Relaxed structures from a DFT study of Re on Cd's site in CdTe (F-43m)

They can include metastable forms and reference structures, such as a clean host or a free molecule. Learned potentials proposed many of the starting structures, and made any amorphous part.

A periodic cell (Cd26ReTe27, net moment 5 μB), relaxed in DD-RSH-CAM with forces of up to 0.10 eV/Å left:
54
Lattice="9.7754 0 -9.7754 0 9.7754 -9.7754 9.7754 9.7754 0" pbc="T T T"
Te 11.352 11.391 -17.952
Te 17.98 17.901 -17.951
Te 14.663 14.672 -17.923
Cd 6.572 9.764 -16.323
Cd 13.007 9.808 -16.302
Cd 16.285 13.042 -16.293
Te 11.416 8.14 -14.663
Te 8.161 11.399 -14.671
Te 14.661 11.399 -14.664
Te 11.42 14.672 -14.662
Te 17.905 14.674 -14.663
Te 14.663 17.966 -14.661
Cd 9.779 3.299 -13.041
Cd 6.5 6.552 -13.036
Cd 9.784 9.779 -13.035
Cd 16.317 9.805 -13.025
Cd 6.491 12.995 -13.04
Cd 13.044 13.042 -13.028
Te 11.408 4.906 -11.405
Te 14.7 8.144 -11.404
Te 8.14 8.156 -11.402
Te 4.851 11.393 -11.391
Te 11.419 11.391 -11.406
Te 17.966 11.399 -11.384
Te 8.139 14.616 -11.415
Te 14.661 14.674 -11.4
Te 11.346 17.903 -11.373
Cd 6.536 3.281 -9.788
Cd 13.015 3.278 -9.758
Cd 9.777 6.543 -9.773
Cd 6.495 9.777 -9.769
Cd 13.057 9.775 -9.778
Re 19.542 9.787 -9.78
Cd 9.776 13.015 -9.774
Cd 6.547 16.282 -9.784
Cd 13.005 16.284 -9.759
Te 14.701 11.391 -8.16
Te 8.144 4.905 -8.144
Te 4.852 8.145 -8.144
Te 11.411 8.155 -8.146
Te 8.131 11.392 -8.143
Te 11.411 14.615 -8.135
Cd 9.778 3.294 -6.51
Cd 0.034 6.497 -6.506
Cd 6.495 6.533 -6.52
Cd 13.054 6.551 -6.508
Cd 9.768 9.777 -6.513
Cd 13.063 12.992 -6.509
Te 4.887 4.871 -4.888
Te 8.136 8.138 -4.885
Te 11.389 11.398 -4.879
Cd 3.284 6.535 -3.25
Cd 9.748 6.497 -3.263
Cd 12.981 9.766 -3.223

A periodic cell (Cd26ReTe27, charge +2, net moment 3 μB), relaxed in DD-RSH-CAM:
54
Lattice="9.7754 0 -9.7754 0 9.7754 -9.7754 9.7754 9.7754 0" pbc="T T T"
Te 18.06 18.082 -18.064
Te 11.354 11.214 -17.961
Te 14.68 14.679 -17.923
Te 14.666 11.452 -14.658
Te 17.924 14.677 -14.678
Te 14.665 17.93 -14.663
Te 11.412 8.142 -14.633
Te 8.169 11.39 -14.638
Te 11.411 14.681 -14.641
Cd 6.523 6.528 -13.026
Cd 9.784 9.766 -12.998
Cd 13.015 13.04 -13.001
Te 11.382 4.862 -11.381
Te 8.145 8.132 -11.405
Te 14.632 8.139 -11.413
Te 17.976 11.194 -11.359
Te 4.907 11.389 -11.381
Te 11.4 11.398 -11.4
Te 8.156 14.653 -11.396
Te 14.653 14.676 -11.393
Te 11.258 18.082 -11.271
Re 9.781 0.077 -9.771
Cd 9.775 6.544 -9.775
Cd 6.55 9.767 -9.768
Cd 13 9.764 -9.783
Cd 9.772 13.014 -9.777
Cd 6.491 3.273 -9.729
Cd 3.265 6.534 -9.709
Te 8.171 4.862 -8.166
Te 8.147 11.398 -8.151
Te 14.64 11.385 -8.169
Te 11.387 14.654 -8.161
Te 4.912 8.145 -8.139
Te 11.403 8.131 -8.146
Cd 9.764 9.764 -6.551
Cd 6.494 0.093 -6.488
Cd 3.256 3.268 -6.521
Cd 9.737 3.292 -6.467
Cd 0.065 6.532 -6.505
Cd 6.515 6.479 -6.524
Cd 13.03 6.533 -6.522
Cd 6.542 13.039 -6.54
Cd 3.337 9.715 -6.433
Te 4.884 4.862 -4.891
Te 8.135 8.136 -4.922
Te 11.381 11.386 -4.915
Cd 3.286 0.092 -3.286
Cd 0.048 3.282 -3.295
Cd 6.516 3.268 -3.256
Cd 3.256 6.479 -3.254
Cd 9.714 6.532 -3.269
Cd 6.442 9.707 -3.336
Cd 6.51 6.532 -0.062
Cd 3.295 3.282 -0.036

A periodic cell (Cd26ReTe27, charge +2, net moment 3 μB), relaxed in HSE06:
54
Lattice="9.7754 0 -9.7754 0 9.7754 -9.7754 9.7754 9.7754 0" pbc="T T T"
Te 18.06 18.082 -18.064
Te 11.354 11.214 -17.961
Te 14.68 14.679 -17.923
Te 14.666 11.452 -14.658
Te 17.924 14.677 -14.678
Te 14.665 17.93 -14.663
Te 11.412 8.142 -14.633
Te 8.169 11.39 -14.638
Te 11.411 14.681 -14.641
Cd 6.523 6.528 -13.026
Cd 9.784 9.766 -12.998
Cd 13.015 13.04 -13.001
Te 11.382 4.862 -11.381
Te 8.145 8.132 -11.405
Te 14.632 8.139 -11.413
Te 17.976 11.194 -11.359
Te 4.907 11.389 -11.381
Te 11.4 11.398 -11.4
Te 8.156 14.653 -11.396
Te 14.653 14.676 -11.393
Te 11.258 18.082 -11.271
Re 9.781 0.077 -9.771
Cd 9.775 6.544 -9.775
Cd 6.55 9.767 -9.768
Cd 13 9.764 -9.783
Cd 9.772 13.014 -9.777
Cd 6.491 3.273 -9.729
Cd 3.265 6.534 -9.709
Te 8.171 4.862 -8.166
Te 8.147 11.398 -8.151
Te 14.64 11.385 -8.169
Te 11.387 14.654 -8.161
Te 4.912 8.145 -8.139
Te 11.403 8.131 -8.146
Cd 9.764 9.764 -6.551
Cd 6.494 0.093 -6.488
Cd 3.256 3.268 -6.521
Cd 9.737 3.292 -6.467
Cd 0.065 6.532 -6.505
Cd 6.515 6.479 -6.524
Cd 13.03 6.533 -6.522
Cd 6.542 13.039 -6.54
Cd 3.337 9.715 -6.433
Te 4.884 4.862 -4.891
Te 8.135 8.136 -4.922
Te 11.381 11.386 -4.915
Cd 3.286 0.092 -3.286
Cd 0.048 3.282 -3.295
Cd 6.516 3.268 -3.256
Cd 3.256 6.479 -3.254
Cd 9.714 6.532 -3.269
Cd 6.442 9.707 -3.336
Cd 6.51 6.532 -0.062
Cd 3.295 3.282 -0.036

A periodic cell (Cd26ReTe27, charge +1, net moment 4 μB), relaxed in HSE06:
54
Lattice="9.7754 0 -9.7754 0 9.7754 -9.7754 9.7754 9.7754 0" pbc="T T T"
Te 11.318 11.335 -17.977
Te 18.074 17.951 -18.035
Te 14.675 14.681 -17.92
Cd 13.036 9.779 -16.275
Te 8.17 11.393 -14.656
Te 14.664 11.423 -14.662
Te 11.423 14.681 -14.652
Te 17.907 14.682 -14.671
Te 14.664 17.957 -14.662
Te 11.42 8.146 -14.64
Cd 9.789 3.298 -13.057
Cd 6.512 6.543 -13.029
Cd 9.785 9.773 -13.008
Cd 13.034 13.041 -13.018
Te 11.398 4.879 -11.394
Te 8.145 8.139 -11.4
Te 14.665 8.149 -11.412
Te 18.005 11.338 -11.356
Te 4.875 11.387 -11.377
Te 11.409 11.403 -11.401
Te 8.142 14.63 -11.411
Te 14.654 14.681 -11.402
Te 11.254 17.952 -11.288
Re 9.772 0.013 -9.779
Cd 6.519 3.277 -9.776
Cd 13.036 3.281 -9.769
Cd 9.775 6.529 -9.774
Cd 6.529 9.771 -9.767
Cd 13.021 9.769 -9.781
Cd 9.775 13.026 -9.774
Cd 3.253 6.521 -9.725
Te 8.153 4.877 -8.155
Te 11.403 8.137 -8.15
Te 14.674 11.385 -8.173
Te 4.883 8.151 -8.137
Te 8.141 11.402 -8.148
Te 11.406 14.63 -8.141
Cd 6.552 0.043 -6.536
Cd 3.274 3.241 -6.513
Cd 9.768 3.299 -6.49
Cd 0.062 6.508 -6.488
Cd 6.507 6.497 -6.528
Cd 13.043 6.544 -6.519
Cd 9.766 9.77 -6.538
Cd 6.524 13.042 -6.525
Te 4.885 4.864 -4.888
Te 8.13 8.14 -4.91
Te 11.379 11.39 -4.895
Cd 6.5 3.242 -3.261
Cd 9.718 6.506 -3.282
Cd 6.516 9.773 -3.273
Cd 3.227 0.044 -3.236
Cd 3.267 6.499 -3.246
Cd 6.525 6.521 -0.045
